First-principles data

At the DFT (PBEsol) level, CuPt-ordered InGaAs2 (space group R3m) shows a length of lattice vector a of 4.156 Å, a unit-cell parameter c of 20.43 Å, a theoretical density of 5.452 g/cm³ and a mean nearest-neighbor separation of 2.500 Å.

At the DFT-LDA level, cubic STO ([001] axis strained uniaxially by +2%) shows a calculated lowest direct bandgap of 2.060 eV. As measured, unstrained SrTiO3 (perovskite, Pm-3m) has a smallest direct gap of 3.75 eV (ellipsometry).

At the DFT (PBE) level, RhIrO4 (space group Cmmm) shows a cell volume per atom of 10.8 Å3/atom.

According to MACE-MPA-0 (machine-learned potential), Fe3Cu3Sn2 (space group P-6m2) (remark: without LO-TO splitting) has an ω_max(Γ) of 210 cm^-1.